Calculated properties

Calculations on Sc₄Ir₃Ag (#166) with GGA-PBEsol yield a mean atomic volume of 16.9 A^3/atom. With LDA, we obtain for KNaSrCaBr₆ (#146) a mean atomic volume of 32.1 A^3/atom. Calculations on LiO (P-6m2) with GGA-PBEsol yield a mean atomic volume of 8.2 A^3/atom. As measured, LiO (P63/mmc) has a volume of 8.37 Å³/atom (diffraction). Calculations on KLiCdO₂ (#12) with SevenNet-l3i5 (machine-learned potential) yield a mean atomic volume of 16.1 A^3/atom. Calculations on full-Heusler Co₂MnGa with GGA-PBEsol yield a mean atomic volume of 11.2 A^3/atom. Calculations on Ba₄TiSn₃S₁₂ (#107) with SevenNet-l3i5 (machine-learned potential) yield a mean atomic volume of 27.5 A^3/atom. Calculations on SrAg₃Ga₂ (#12) with PET-MAD-S 1.6 (machine-learned potential) yield a mean atomic volume of 21.2 A^3/atom. Calculations on TiCo6Al5 (Cmmm) with MACE-MPA-0 (machine-learned potential) yield a mean atomic volume of 11.9 A^3/atom. Calculations on YSI (#59) with rVV10 yield a mean atomic volume of 34.0 A^3/atom. With r²SCAN, we obtain for Co₂Ni₇ (#162) a mean atomic volume of 10.5 A^3/atom. Calculations on Ba₃MgZn₅Sb₆ (#157) with PET-OMat-S (machine-learned potential) yield a mean atomic volume of 30.5 A^3/atom. With PET-MAD-S 1.6 (machine-learned potential), we obtain for LaNbSi₃ (#194) a mean atomic volume of 19.4 A^3/atom. With HSE, we obtain for BaPdO₃ (#186) a mean atomic volume of 15.1 A^3/atom. Calculations on Ca5Li (P-1) with HSE yield a mean atomic volume of 40.5 A^3/atom. With GGA-PBEsol, we obtain for K₂NaScF₆ (#87) a mean atomic volume of 15.0 A^3/atom. Experiment gives K2NaScF6 (Fm-3m) a volume of 15.20 Å³/atom (diffraction). With MACE-MPA-0+D3(BJ) (machine-learned potential), we obtain for NaLiZnO2 (C2/m) (remark: doubtful: it relaxed to a cell whose proportions differ from the given one's by over 8%) a mean atomic volume of 11.8 A^3/atom. Calculations on In₂CS (#115) with LDA yield a mean atomic volume of 20.2 A^3/atom. Calculations on Pb2Cd2Sn4TeS7 (Cm) with GGA-PBEsol yield a mean atomic volume of 24.7 A^3/atom. Calculations on Zn₃SeTe₂ (#9) with PET-OMat-S (machine-learned potential) yield a mean atomic volume of 27.5 A^3/atom. Calculations on Pd5Au2Zn2 (C2/m) with GGA-PBEsol yield a mean atomic volume of 14.8 A^3/atom. With GGA-PBEsol, we obtain for YSbO₃ (#160) a mean atomic volume of 17.4 A^3/atom. Calculations on SrRh₂Zn₂ (#139) with r²SCAN yield a mean atomic volume of 18.9 A^3/atom. Calculations on disodium hexafluorotitanate (#162) with GGA-PBEsol yield a mean atomic volume of 13.0 A^3/atom. Measurements on Na2TiF6 (P-3m1) find a volume of 13.93 Å³/atom (diffraction). With PET-MAD-S 1.6 (machine-learned potential), we obtain for Ag₃GeS₄ (#31) a mean atomic volume of 22.4 A^3/atom. Calculations on ScAu₂Zn₂Ga (#164) with r²SCAN yield a mean atomic volume of 16.9 A^3/atom. Calculations on In₃Al₂PAs₄ (#44) with MACE-MPA-0 (machine-learned potential) yield a mean atomic volume of 26.3 A^3/atom. Calculations on CrMo₂C₂ (#12) with MACE-MPA-0 (machine-learned potential) yield a mean atomic volume of 10.8 A^3/atom. Calculations on CdIn2SnAs4 (I-42m) with PET-OMat-S (machine-learned potential) yield a mean atomic volume of 29.6 A^3/atom. With LDA, we obtain for CsRbK4Br6 (C2/m) a mean atomic volume of 34.3 A^3/atom. With HSE, we obtain for Hf₄Co₂Ni₂SiGe₇ (#8) a mean atomic volume of 15.2 A^3/atom. With r²SCAN, we obtain for V₂W₃Sn (#65) a mean atomic volume of 15.7 A^3/atom. Calculations on YScIn2N4 (P21/m) with r²SCAN yield a mean atomic volume of 12.8 A^3/atom.